YMoO3 (Pnma, orthorhombic)
functional: r2SCAN+U, at 300 K with vibrations
volume at 300 K with vibrations by r2SCAN+U: 12.49 Å³ per atom

lithium nickel phosphate (LiNiPO4) (Pnma, orthorhombic)
functional: r2SCAN+U, at 300 K with vibrations
volume at 300 K with vibrations by r2SCAN+U: 9.99 Å³ per atom
lab value: volume = 9.81 Å³/atom (diffraction)